{"formula": "full-Heusler Co2ZrGa", "xc": "r2SCAN meta-GGA", "ΔEf [eV atom⁻¹]": -0.43}
{"formula": "Mg2Pd", "sg": "I4/mcm", "xc": "r2SCAN meta-GGA", "ΔEf [eV atom⁻¹]": -0.53}
{"formula": "C16H14AuI3N2S4", "sg": "No. 11", "xc": "r2SCAN+rVV10", "ΔEf [eV atom⁻¹]": -0.02}
{"formula": "Sr2Au3GaGe4", "sg": "No. 115", "xc": "r2SCAN meta-GGA", "ΔEf [eV atom⁻¹]": -0.50}
{"formula": "Ca3LaMg4", "sg": "P4/mmm", "xc": "r2SCAN meta-GGA", "ΔEf [eV atom⁻¹]": -0.09}
{"formula": "Dy3Ga5O12", "sg": "No. 230", "xc": "r2SCAN meta-GGA", "ΔEf [eV atom⁻¹]": -2.84}
{"formula": "W2AlSi", "sg": "P4mm", "xc": "r2SCAN meta-GGA", "ΔEf [eV atom⁻¹]": -0.16}
{"formula": "Pd7AuP2", "sg": "No. 139", "xc": "r2SCAN meta-GGA", "ΔEf [eV atom⁻¹]": -0.39}
{"formula": "SrIrPdGa2", "sg": "P4/nmm", "xc": "r2SCAN meta-GGA", "ΔEf [eV atom⁻¹]": -0.70}
{"formula": "K2CeGe2O6", "sg": "C2/m", "xc": "r2SCAN+U", "ΔEf [eV atom⁻¹]": -2.38}
{"formula": "Th3Al2", "sg": "No. 127", "xc": "r2SCAN meta-GGA", "ΔEf [eV atom⁻¹]": -0.25}
{"formula": "Y5AuGa4", "sg": "No. 123", "xc": "r2SCAN meta-GGA", "ΔEf [eV atom⁻¹]": -0.70}
{"formula": "La2MgPdO6", "sg": "No. 14", "xc": "r2SCAN meta-GGA", "ΔEf [eV atom⁻¹]": -2.71}
{"formula": "CrAuSn4", "sg": "P4/mcc", "xc": "r2SCAN meta-GGA", "ΔEf [eV atom⁻¹]": 0.04}
{"formula": "NaUCl4", "sg": "No. 12", "xc": "r2SCAN+rVV10", "ΔEf [eV atom⁻¹]": -2.18}
{"formula": "Zr2NbGe6", "sg": "No. 21", "xc": "r2SCAN meta-GGA", "ΔEf [eV atom⁻¹]": -0.46}
{"formula": "SrPd2SiAs", "sg": "No. 107", "xc": "r2SCAN meta-GGA", "ΔEf [eV atom⁻¹]": -0.84}
{"formula": "Bi2Te2Cl", "sg": "No. 12", "xc": "r2SCAN+rVV10", "ΔEf [eV atom⁻¹]": -0.43}
{"formula": "Ta2Ru3Zn", "sg": "No. 123", "xc": "r2SCAN meta-GGA", "ΔEf [eV atom⁻¹]": -0.47}
{"formula": "SrMg4In4", "sg": "P42/nmc", "xc": "r2SCAN meta-GGA", "ΔEf [eV atom⁻¹]": -0.21}
{"formula": "YCo9Si4", "sg": "No. 140", "xc": "r2SCAN meta-GGA", "ΔEf [eV atom⁻¹]": -0.40}
{"formula": "ErTl", "sg": "No. 221", "xc": "r2SCAN meta-GGA", "ΔEf [eV atom⁻¹]": -0.41}
{"formula": "CaSeF6", "sg": "No. 148", "xc": "r2SCAN meta-GGA", "ΔEf [eV atom⁻¹]": -2.60}
{"formula": "Sr2CaSe3", "sg": "No. 71", "xc": "r2SCAN+rVV10", "ΔEf [eV atom⁻¹]": -2.36}
{"formula": "LaIr4In2Ge4", "sg": "No. 121", "xc": "r2SCAN meta-GGA", "ΔEf [eV atom⁻¹]": -0.60}
{"formula": "OsO4", "sg": "I-42m", "xc": "r2SCAN+rVV10", "ΔEf [eV atom⁻¹]": -1.02, "expt.": "OsO4 (C2/c): formation enthalpy -394 kJ/mol (298 K, Kubaschewski thermochemical tables)"}
{"formula": "C30H38O6", "sg": "No. 2", "xc": "r2SCAN+rVV10", "ΔEf [eV atom⁻¹]": -0.23}
{"formula": "rock-salt BaSe", "sg": "No. 225", "xc": "r2SCAN+rVV10", "ΔEf [eV atom⁻¹]": -2.40, "expt.": "formation enthalpy -89 kcal/mol (298.15 K)"}
{"formula": "Sr2Cu2SbAs", "sg": "No. 187", "xc": "r2SCAN meta-GGA", "ΔEf [eV atom⁻¹]": -0.87}
{"formula": "SrPtUO6", "sg": "No. 163", "xc": "r2SCAN meta-GGA", "ΔEf [eV atom⁻¹]": -2.44}
{"formula": "ZnCrN2", "sg": "No. 122", "xc": "r2SCAN meta-GGA", "ΔEf [eV atom⁻¹]": -0.41}
{"formula": "Hf4TiZn5", "sg": "P4/mmm", "xc": "r2SCAN meta-GGA", "ΔEf [eV atom⁻¹]": -0.23}